First-principles data

When In2 S3 (Cm) is calculated with HSE06 hybrid DFT, the mean atomic volume is 31.1 Å^3/atom. When In2 S3 (R-3c) is measured, the volume is 21.83 Å³/atom (diffraction).
We ran r²SCAN+rVV10 on Ge3 Mn1 Te4 (Pm) and found that its mean atomic volume is 26.1 Å^3/atom.